First-principles data

## Cd3MgS3Se (space group Pmm2, orthorhombic)
DFT (PBEsol) results
atomic volume: 19.9 Å3/atom

## TiSnTaS6 (space group R3), +0.8% biaxial strain in the (0001) plane
r2SCAN+D3(BJ) results
lattice strain perpendicular to the (0001) planes: -0.433 %

## PbNi7 (space group Fm-3m, cubic)
PET-OMat-S (machine-learned potential) results
longitudinal wave velocity of the polycrystalline aggregate: 4.891 km s⁻¹
vt (polycrystal): 2.434 km s⁻¹
θD^el: 352.3 K

## Cd3BePb2Se6 (space group P3m1, trigonal)
DFT (r2SCAN) results
atomic volume: 29.8 Å3/atom

## ZrHfO4 (space group Pm, monoclinic)
hybrid DFT (HSE06) results
calculated direct gap Eg,dir: 5.629 eV
GH: 92.88 GPa
aggregate Young's modulus Y (VRH): 246.8 GPa
Voigt-Reuss-Hill Poisson ratio ν_VRH: 0.329
longitudinal wave velocity of the polycrystalline aggregate: 6.647 km s⁻¹
vt (polycrystal): 3.359 km s⁻¹

## Hf3Y4 (space group I4/mmm, tetragonal)
HSEsol results
remark: doubtful: it relaxed to a cell whose proportions differ from the given one's by over 8%
atomic volume: 27.5 Å3/atom

## Co16FeMn (space group C2/m, monoclinic)
hybrid DFT (HSE06) results
N(E) within ~0.4 eV of EF: 0.247 states/eV per atom
DOS spin polarization near EF: -18.28 %
maximum site-projected spin moment: 3.964 μB

## CaBaGeS4 (space group P21/m, monoclinic), -3% [100] uniaxial strain, lateral dimensions fixed
DFT (r2SCAN) results
effective mass of electrons: 0.84 mₑ

## Ta2HfBaO8 (space group P-3m1, trigonal)
hybrid DFT (HSE06) results
calculated VBM–CBM gap: 6.21 eV

## NiBaSe2O8 (space group R-3, rhombohedral)
PBE0 results
extinction coefficient k at 589 nm: 0.000

## C4H20B4Br2N2O6 (space group P-1, triclinic), P = 3 GPa
r2SCAN+D3(BJ) results
calculated direct gap Eg,dir: 4.065 eV

## Mg2BaSi2O7 (space group C2/c, monoclinic), +2% [100] uniaxial strain
r2SCAN+D3(BJ)-ATM+SOC results
atomic volume: 13.2 Å3/atom
observed: unstrained Mg2BaSi2O7 (C2/c): volume 13.19 Å³/atom (diffraction)